TiCu2S3 in Cc
functional: PET-OMAD-S (machine-learned potential)
remark: without LO-TO splitting
highest zone-center phonon: 422 cm⁻¹

GaNiPtMn in F-43m
functional: PBEsol
remark: without LO-TO splitting
highest zone-center phonon: 232 cm⁻¹

Ga4N2AsSb in Pmm2
functional: PET-OMAD-S (machine-learned potential)
remark: without LO-TO splitting
highest zone-center phonon: 606 cm⁻¹

Ga4BP5 in I-4m2
functional: GFN1-xTB (tight binding)
remark: without LO-TO splitting
highest zone-center phonon: 572 cm⁻¹

CmSi2 in I41/amd
functional: PBEsol
remark: without LO-TO splitting
highest zone-center phonon: 469 cm⁻¹

TaCuLi2Se2S2 in Fmm2
functional: PET-MAD-S 1.6 (machine-learned potential)
remark: without LO-TO splitting
highest zone-center phonon: 410 cm⁻¹

Bi2LuY in P4/mmm, constrained to the YUBi2 lattice
functional: PET-OMat-S (machine-learned potential)
remark: without LO-TO splitting
highest zone-center phonon: 131 cm⁻¹

hexagonal palladium monotelluride, [1-100]–[0001] shear strain: +1.5%
functional: r2SCAN
remark: without LO-TO splitting
highest zone-center phonon: 166 cm⁻¹

Ti2Ca2O5 in P4/mmm
functional: SevenNet-l3i5 (machine-learned potential)
remark: without LO-TO splitting
highest zone-center phonon: 559 cm⁻¹

Cd6Hg2S7Se in P3m1
functional: SevenNet-0 (machine-learned potential)
remark: without LO-TO splitting
highest zone-center phonon: 272 cm⁻¹

Ga4Mn3TiCo8 in Pm-3m
functional: SevenNet-0 (machine-learned potential)
remark: without LO-TO splitting
highest zone-center phonon: 263 cm⁻¹

RhAgRb2Cl6 in Fm-3m
functional: PET-OMAD-S (machine-learned potential)
remark: without LO-TO splitting
highest zone-center phonon: 313 cm⁻¹

Bi2La in Pnma
functional: SevenNet-l3i5 (machine-learned potential)
remark: without LO-TO splitting
highest zone-center phonon: 104 cm⁻¹

FeCuCaP2 in I-4m2
functional: PBEsol
remark: not the ground state; without LO-TO splitting
highest zone-center phonon: 338 cm⁻¹

Pt2FeGe in Fm-3m
functional: SevenNet-0 (machine-learned potential)
remark: without LO-TO splitting
highest zone-center phonon: 158 cm⁻¹

ZrHf2Ca2O8 in C2/m
functional: MACE-MPA-0 (machine-learned potential)
remark: without LO-TO splitting
highest zone-center phonon: 626 cm⁻¹

B1 cadmium(II) oxide, +2.25% strain along the [001] axis, no transverse cell relaxation
functional: r2SCAN
remark: without LO-TO splitting
highest zone-center phonon: 271 cm⁻¹
observed: unstrained CdO (rocksalt, Fm-3m): highest zone-centre phonon 262 cm⁻¹ (infrared measurements)

C18H10Cl2O2S2 in P-1
functional: r²SCAN+D3(BJ)
remark: without LO-TO splitting
highest zone-center phonon: 3213 cm⁻¹

Cd2Cu2Ca3P4 in P-3m1
functional: r2SCAN
remark: without LO-TO splitting
highest zone-center phonon: 290 cm⁻¹

Ti2MnFeNi2Al2 in P-4m2
functional: MACE-MPA-0 (machine-learned potential)
remark: without LO-TO splitting
highest zone-center phonon: 322 cm⁻¹

Ni2Co3Fe3 in P4mm
functional: MACE-MPA-0 (machine-learned potential)
remark: without LO-TO splitting
highest zone-center phonon: 252 cm⁻¹

CuMnZr4 in P4/mmm
functional: PET-OMat-S (machine-learned potential)
remark: without LO-TO splitting
highest zone-center phonon: 207 cm⁻¹

niccolite (nickel arsenide), +2.25% isotropic strain within the (0001) plane
functional: r2SCAN
remark: without LO-TO splitting
highest zone-center phonon: 301 cm⁻¹

AlCd3Pt4 in I4/mmm
functional: PBEsol
remark: without LO-TO splitting
highest zone-center phonon: 253 cm⁻¹

ZnAuAgSiSe4 in I-4
functional: PBEsol
remark: without LO-TO splitting
highest zone-center phonon: 390 cm⁻¹

Ba2PVN4 in P4mm
functional: SevenNet-l3i5 (machine-learned potential)
remark: without LO-TO splitting
highest zone-center phonon: 738 cm⁻¹

HfCdZn3O6 in R3m
functional: MACE-MPA-0 (machine-learned potential)
remark: without LO-TO splitting
highest zone-center phonon: 613 cm⁻¹

Pd3BaGe in Imma
functional: PET-OMat-S (machine-learned potential)
remark: without LO-TO splitting
highest zone-center phonon: 260 cm⁻¹

Mg2Hg2STe3 in Pmmm
functional: MACE-MPA-0 (machine-learned potential)
remark: without LO-TO splitting
highest zone-center phonon: 174 cm⁻¹

HgMg4S2Te3 in Cm
functional: MACE-MPA-0 (machine-learned potential)
remark: without LO-TO splitting
highest zone-center phonon: 336 cm⁻¹

C7H10Se5 in P1
functional: rVV10
remark: without LO-TO splitting
highest zone-center phonon: 3047 cm⁻¹

ScMo2B6 in P6/mmm
functional: HSE06
remark: without LO-TO splitting
highest zone-center phonon: 870 cm⁻¹